Calculated properties

Calculations on sphalerite (zinc sulfide) with DFT (LDA) yield a volume of 18.5 Å³/atom. In experiments on it, the volume is 19.78 Å³/atom (diffraction). With DFT-PBEsol, we obtain for AsCdK in P4/nmm a volume of 26.8 Å³/atom. Calculations on RbLaS2 in R-3m with DFT-HSE06 yield a calculated lowest direct bandgap of 3.759 eV. Calculations on δ′-NbN in P63/mmc (+1% biaxial strain in the (0001) plane) with SevenNet-0 (machine-learned potential) yield a strain energy per atom of 2.599 meV/atom and an average in-plane stress (tensile positive) of 3.883 GPa. With DFT-PBEsol, we obtain for calcite calcium carbonate in R3̄c a stiffness matrix element C44 of 34.71 GPa, a VRH Poisson's ratio of 0.323, a longitudinal sound velocity vl (polycrystalline) of 6.764 km/s, an aggregate shear-wave velocity VS of 3.458 km/s and an elastic-constant Debye temperature TD of 501.1 K. Experiment gives CaCO3 (R-3c) a C44 of 34.2 GPa (calcite, single crystal, 298 K), a Poisson's ratio of 0.32 (calcite), a longitudinal speed of sound of 6.26 km/s (calcite, isotropic polycrystal average), a transverse speed of sound of 3.436 km/s (calcite) and a Debye temperature of 495 K (298 K, from elastic constants, sound velocities). With WC, we obtain for L12 Ir₃Nb a D(E) averaged from about 0.2 eV below to about 0.2 eV above EF of 0.391 states/eV per atom and a mean carrier speed at the Fermi energy of 6.110 10⁵ m/s. Calculations on S₂V₃ in R32 with PET-OMat-S (machine-learned potential) yield a Voigt–Reuss–Hill shear modulus of 48.82 GPa, an E_Hill of 130.8 GPa, a stiffness matrix element C11 of 170.3 GPa, a stiffness matrix element C12 of 96.00 GPa, a stiffness matrix element C13 of 120.0 GPa and a stiffness matrix element C33 of 252.9 GPa. With DFT-PBEsol, we obtain for cubic barium fluoride in Fm3̄m (-1% biaxial strain in the (111) plane) a lattice constant a of 6.142 Å, a D_calc of 5.026 g/cm^3, a mean nearest-neighbor separation of 2.653 Å, a minimum first-shell coordination distance d_min of F of 2.653 Å, a maximum distance from F to its first-shell neighbors of 2.679 Å and a lattice strain perpendicular to the (111) planes of 0.956 %. Experimentally, unstrained BaF2 (fluorite type, Fm-3m) has a = 6.2 Å. Experimentally, unstrained BaF2 (fluorite, Fm-3m) has a density of 4.886 g/cm³ (298 K, X-ray density). Calculations on Al₄Sr in I4/mmm (on the lattice of SrGa4) with DFT-r2SCAN yield a D(E) averaged from about 0.2 eV below to about 0.2 eV above EF of 0.242 states/eV per atom. With DFT-PBEsol, we obtain for CuRuTa₂ in I4/mmm a lattice constant a of 3.973 Å, a unit-cell parameter c of 7.579 Å, a D_calc of 14.61 g/cm^3 and a mean nearest-neighbor separation of 2.745 Å. Calculations on Al₅Ni in P4/mmm with DFT (LDA) yield a D(E) averaged from about 0.2 eV below to about 0.2 eV above EF of 0.381 states/eV per atom. Calculations on zinc-blende ZnO (+2% uniaxial strain along [001]) with Tersoff (force field) yield a volume of 11.9 Å³/atom. Experimentally, unstrained ZnO (P63mc) has a volume of 11.90 Å³/atom (298 K, diffraction).